Calculated properties

1. Sc$_{2}$MoO$_{6}$ (No. 121): PET-OMat-S (machine-learned potential) VRH shear modulus G 53.88 GPa, E$_{Hill}$ 143.5 GPa, C11 185.1 GPa, C12 136.3 GPa, C13 99.46 GPa, C33 240.2 GPa
2. NbRu3B (Pm-3m): mBEEF mean atomic volume 13.0 Å³ per atom
3. ScCd$_{2}$ (No. 191): RPA@r²SCAN (remark: doubtful: it includes the strain energy of another functional's geometry) ΔH$_{f}$ -0.25 eV/atom
4. AuCuGa$_{2}$TeSe$_{3}$ (No. 8): WC (remark: doubtful: the gap is so narrow that the bands may be crossed or inverted) computed VBM–CBM gap 0.14 eV
5. Sb2OSeS (P1, #1): DFT-HSE06 (remark: without LO-TO splitting) highest Γ-point phonon frequency 600 cm^-1
6. MoV$_{2}$S$_{6}$ (No. 148), on the lattice of MoSn2S6: r²SCAN+rVV10 min. optical phonon freq. at Γ (imag. as negative) -145.1 cm^-1
7. ordered Ga$_{0.6}$Al$_{0.4}$As$_{0.2}$Sb$_{0.8}$ (No. 44): DFT-HSE06 ΔH$_{f}$ -0.30 eV/atom
8. MgScInSi (No. 47), on the lattice of MgScInAl: DFT-PBEsol computed VBM–CBM gap 0.00 eV
9. alpha-lithium oxide, -4.5% biaxial strain in the (110) plane: DFT-PBEsol theoretical density 2.208 g/cc, ⟨d$_{NN}$⟩ 1.902 angstrom, shortest center-to-vertex distance in the O coordination polyhedron 1.902 angstrom, maximum distance from O to its first-shell neighbors 1.980 angstrom, ε$_{zz}$ (z normal to the (110) plane) 2.212 %; vs expt.: unstrained Li2O (CaF2 type, Fm-3m): density 2.013 g/cm³
10. In3GaP3As (Cm), +2.4% biaxial strain in the (001) plane: evGW@r²SCAN computed VBM–CBM gap 0.89 eV
11. Ba2CaLaSb2 (P-4m2): WC (remark: doubtful: the average over energy may be far from the value at the Fermi level itself, and can even change the other way) density of states within about 0.2 eV of the Fermi energy 1.630 states/eV per atom
12. Zr$_{2}$NiAl (No. 25): DFT-PBEsol density of states within about 0.2 eV of the Fermi energy 1.016 states/eV per atom, mean magnitude of the group velocity on the Fermi surface 1.951 10⁵ m/s, VRH shear modulus G 27.22 GPa, E$_{Hill}$ 75.42 GPa, Poisson's ratio (Voigt–Reuss–Hill average) 0.385, longitudinal wave velocity of the polycrystalline aggregate 4.792 km/s
13. zinc-blende magnesium selenide, +1.2% biaxial strain in the (111) plane: DFT-r2SCAN mean atomic volume 26.6 Å³ per atom
14. ordered SrSe$_{0.5}$Te$_{0.5}$ (No. 160): TPSSh computed minimum direct band gap 2.981 eV
15. Au$_{3}$Al$_{2}$ (No. 139): DFT-r2SCAN density of states within about 0.2 eV of the Fermi energy 0.251 states/eV per atom, Drude ħω_p (rms average over x, y and z) 6.793 eV, basal-plane Drude plasma energy ħω_p 7.670 eV, c-axis Drude plasma frequency 4.558 eV, bulk resistivity × MFP, directional mean 12.54 10⁻¹⁶ Ω m², (ρλ)_ab 10.07 10⁻¹⁶ Ω m²
16. 211 MAX phase vanadium aluminum carbide, -0.5% biaxial strain in the (10-10) plane: DFT (LDA) density of states within about 0.2 eV of the Fermi energy 0.559 states/eV per atom
17. CoPt$_{2}$Pd (No. 2): DFT-HSE06 computed VBM–CBM gap 0.00 eV
18. FrPtClF5 (Cm): optB88-vdW (remark: doubtful: it includes the strain energy of another functional's geometry) mixing energy relative to FrPtF$_{6}$ and FrPtCl$_{6}$ in the R$\bar{3}$m structure -6.940 meV/atom
19. YTe$_{2}$ (No. 129): optPBE-vdW mean atomic volume 29.8 Å³ per atom
20. GdGa3O6 (R3), -1.2% uniaxial strain along [0001]: DFT-HSE06 max. atomic spin moment m$_{s}$ 6.911 Bohr magnetons, elastic strain energy 1.059 meV/atom, σ (uniaxial, tension positive) -2.635 GPa
21. hexagonal InGaO3 (P63/mmc): DFT-PBEsol mean atomic volume 11.6 Å³ per atom; vs expt.: volume 11.42 Å³/atom (diffraction)
22. ordered Cd$_{0.5}$Hg$_{0.5}$O (No. 194): rVV10 mean atomic volume 17.3 Å³ per atom; vs expt.: Cd0.5Hg0.5O (C2/m): volume 15.04 Å³/atom (diffraction)
23. V$_{5}$Al (No. 65), at 5 GPa: PET-OMat-S (machine-learned potential) mean atomic volume 13.3 Å³ per atom
24. AuCN (P6mm): optB88-vdW computed minimum direct band gap 1.361 eV